Computed values

HSE06 gives MnZnGa (P4/nmm) a calculated band gap of 0.00 eV.
r2SCAN predicts that ordered CdSe<sub>0.25</sub>S<sub>0.75</sub> (P-43m) has a calculated band gap of 1.37 eV.
HSE06 predicts that LaAl2Ge2 (P-3m1) has a calculated band gap of 0.00 eV. When LaAl2Ge2 (P-3m1) is measured, the band gap is 0 eV (a metal, no gap).
HSE06 gives W<sub>2</sub>SnSe<sub>3</sub>S<sub>2</sub>Te (Cm) a calculated band gap of 0.61 eV.
r2SCAN gives Zn8PdPt (P4/m) a calculated band gap of 0.00 eV.
HSEsol gives VPd<sub>2</sub>Zn (Cmmm) a calculated band gap of 0.00 eV.
SCAN+rVV10 gives SnSeS (P2/m) a calculated band gap of 0.77 eV. Experimentally, SnSeS (alloy, P-3m1) has a band gap of 1.59 eV (nanostructure, diffuse reflectance).
HSE12s predicts that V3In (Pm-3n) has a calculated band gap of 0.00 eV. In the lab, V3In (Pm-3n) shows a band gap of 0 eV (A15, a metal, no gap).
HSE06 gives SrYPtGa (Amm2) a calculated band gap of 0.00 eV.
GW (G0W0 from HSE06) predicts that NaGaGeO<sub>4</sub> (I-4) has a calculated band gap of 6.71 eV.
r2SCAN predicts that ordered FrAuSe<sub>0.75</sub>S<sub>0.25</sub> (Imm2) (at 1.5 GPa) has a calculated band gap of 1.97 eV.
HSE06 gives BaCaBeSb<sub>2</sub> (Cmc2<sub>1</sub>) ((100) in-plane biaxial strain of -1.6%) a calculated band gap of 0.56 eV.
mBEEF gives Ag2B (Fm-3m) a calculated band gap of 0.00 eV.
r²SCAN+rVV10 predicts that AlAsSiS (P3m1) has a calculated band gap of 1.33 eV.
HSE06 predicts that Sr4GeTeI2 (P2/m) (+1.5% uniaxial strain along [100]) has a calculated band gap of 0.71 eV.
LDA gives Li<sub>2</sub>TeIBr<sub>5</sub> (Cm) a calculated band gap of 2.11 eV.
AM05 predicts that K<sub>2</sub>BaTa<sub>2</sub>O<sub>7</sub> (I4/mmm) (at 4 GPa) has a calculated band gap of 2.11 eV.
WC predicts that SiSe<sub>2</sub> (I-42d) has a calculated band gap of 2.23 eV. In the lab, SiSe2 (phase not stated) shows a band gap of 2.4 eV.
r²SCAN0 predicts that ZnSiN<sub>2</sub> (I-42d) has a calculated band gap of 5.67 eV.
HSE06 predicts that Ag<sub>4</sub>In (C2/m) has a calculated band gap of 0.00 eV.
HSE06 gives hexagonal PdTe (uniaxial strain ε = -0.75% along [0001]) a calculated band gap of 0.00 eV. Measurements on unstrained PdTe (P63/mmc) find a band gap of 0 eV (a metal, no gap).
evGW0@r²SCAN predicts that Al<sub>5</sub>Bi<sub>2</sub>AsSb<sub>2</sub> (R3m) has a calculated band gap of 0.77 eV.
HSE06 predicts that Si<sub>2</sub>CGe (P6<sub>3</sub>mc) ((0001) in-plane biaxial strain of -2.25%) has a calculated band gap of 0.00 eV.
PBE0+SOC predicts that ZnHfO<sub>3</sub> (Amm2) has a calculated band gap of 4.78 eV.
PBEsol+DMFT gives NaNbS<sub>3</sub> (R-3) a calculated band gap of 1.52 eV.
HSEsol gives Ti<sub>2</sub>GaS (R3m) a calculated band gap of 0.00 eV.
HSE06 gives Sn3Si5 (R3m) (at 8 GPa) a calculated band gap of 0.59 eV.
PBEsol predicts that In<sub>2</sub>CrN<sub>3</sub> (C2/m) has a calculated band gap of 0.25 eV.
evGW0@r²SCAN predicts that Cu2CaGeS2Te2 (Fmm2) has a calculated band gap of 1.71 eV.
evGW@r²SCAN predicts that ordered Sr<sub>0.8</sub>Ca<sub>0.2</sub>S (I4/mmm) has a calculated band gap of 4.37 eV.
HSE06 predicts that zinc-blende GaSb (applied [110]–[001] shear of +2.25%) has a calculated band gap of 0.68 eV. In experiments on unstrained GaSb (F-43m), the band gap is 0.8 eV (80 K, optical absorption edge).
DD-r²SCANH gives K<sub>2</sub>CdSiTe<sub>4</sub> (I-42m) (applied [110]–[001] shear of +3.6%) a calculated band gap of 2.28 eV.